When YAlO3 (P63/mmc) is measured, the volume is 12.34 Å³/atom (diffraction).
Task: estimate the PBEsol+D3(BJ)-ATM result for YAlO3 [Imma].
Answer: volume 9.9 Å³/atom

Task: estimate the PBE result for TiWO5 [Pmn21, #31].
Answer: volume 13.5 Å³/atom

Task: estimate the PET-OMAD-S (machine-learned potential) result for SnSi7 [R3m, #160] (-2% biaxial strain in the (0001) plane).
Answer: volume 21.0 Å³/atom

Q: What does r²SCAN give for K3TaNb2O9 [Amm2] (+4.5% biaxial strain in the (100) plane)?
A: The volume is 13.8 Å³/atom.

Q: What does LDA give for SrPbAsI [Pmm2, #25]?
A: The volume is 42.8 Å³/atom.

Q: What does LDA give for PbGe3Se4 [Pm, #6] (+1.5% biaxial strain in the (001) plane)?
A: The volume is 23.6 Å³/atom.

Q: What does PBE give for HfNbCN [R3m, #160]?
A: The volume is 11.6 Å³/atom.

Q: What does PBEsol give for RuMoCN [P63mc]?
A: The volume is 10.1 Å³/atom.

Task: estimate the GFN1-xTB (tight binding) result for SnGe2Si2 [R3m, #160].
Answer: volume 24.9 Å³/atom

Task: estimate the PBEsol result for MgSnGe2N4 [Cm, #8] (at 5 GPa).
Answer: volume 12.8 Å³/atom

Task: estimate the LDA result for Zr2CO [R-3m, #166].
Answer: volume 12.0 Å³/atom

When unstrained SrAg2Si2 (I4/mmm) is measured, the volume is 20.11 Å³/atom (diffraction).
Q: What does PBEsol give for SrAg2Si2 [I4/mmm, #139] (+3% biaxial strain in the (001) plane)?
A: The volume is 20.2 Å³/atom.